First-principles data

compound, symmetry, system, experiment, theory, mean atomic volume [Å³/atom]
rhombohedral Ti4VC2N3, R3m, -, -, GFN1-xTB (tight binding), 9.0
monoclinic Na2PbGeS4, C2/m, -, -, DFT (PBE), 22.4
ScB12, Fm-3m, -, volume = 7.80 Å³/atom (diffraction), PET-MAD-S 1.6 (machine-learned potential), 7.8
monoclinic NiN6H12O4, C2/m, +1.2% uniaxial strain along [010], -, r2SCAN+rVV10, 7.9
cubic CdSe, Fm-3m, -, CdSe (P63mc): volume = 28.05 Å³/atom (diffraction), r2SCAN meta-GGA, 23.1
2H-GaAs, -, at 1 GPa, GaAs (F-43m) at ambient pressure: volume = 22.59 Å³/atom (diffraction), DFT (PBE), 23.6
orthorhombic IrWO5, Amm2, -1.6% biaxial strain in the (001) plane, -, rSCAN, 12.8
Ca3SiSe, Imma, -3% biaxial strain in the (001) plane, -, DFT (PBEsol), 28.9
monoclinic W3Mo, P2/m, -, -, DFT (PBEsol), 15.6
orthorhombic CoNi, Imma, -, -, DFT (PBEsol), 10.4
rhombohedral SrAsFeReO6, R3, -, -, DFT (PBE), 13.3
hexagonal CaHBr, P63/mmc, -, CaHBr (P4/nmm): volume = 19.62 Å³/atom (diffraction), SCAN, 19.0